At the DFT (r2SCAN) level, rutile GeO2 in P42/mnm (+1.6% uniaxial strain along [001]) shows a V/N of 9.4 Å³ per atom. When unstrained GeO2 (P42/mnm) is measured, the volume is 9.26 Å³/atom (diffraction).

According to SevenNet-l3i5 (machine-learned potential), YAuAl2 in Cmcm has a V/N of 19.7 Å³ per atom.